How well do first-principles methods describe Sm2CN2O2 (P-3m1)?

Lattice constant c. In the lab it is 8.267 Å (powder X-ray diffraction). Calculations give 8.137 Å with DFT (PBEsol).

Lattice constant a. In the lab it is 3.828 Å (powder X-ray diffraction). Calculations give 3.793 Å with DFT (PBEsol).